| formula | space group | system | expt. | method | remark | computed energy gap [eV] |
|---|---|---|---|---|---|---|
| monoclinic Ge4Si7Sn | #8 | - | - | GFN1-xTB (tight binding) | doubtful: the gap is so narrow that the bands may be crossed or inverted | 0.08 |
| trigonal Al2NP | #156 | -2% biaxial strain in the (0001) plane | - | HSE06 | - | 0.00 |
| monoclinic As2Ga3In2P3 | #8 | -2.25% biaxial strain in the (100) plane | - | PBE | - | 0.56 |
| Hf3S4Se2 | - | 2D sheet, -0.75% biaxial strain in its plane | - | HSE06@PBE | - | 1.73 |
| ilmenite-type zinc metastannate | - | - | band gap = 3.7 eV (powder, optical absorption) | LDA | - | 1.43 |
| monoclinic ordered Sn0.5Si0.5O2 | #3 | +1.6% biaxial strain in the (100) plane | - | r2SCAN | - | 2.79 |
| rhombohedral MgO6Si2Zn | #146 | - | - | GW (G0W0 from PBE) | - | 7.45 |
| ilmenite-type magnesium metastannate | - | - | MgSnO3 (phase not stated): optical gap = 3.38 eV (film, direct allowed, spray-deposited from 1:1 Mg:Sn solution, annealed at 500 C, Tauc plot) | HSE06 | - | 4.46 |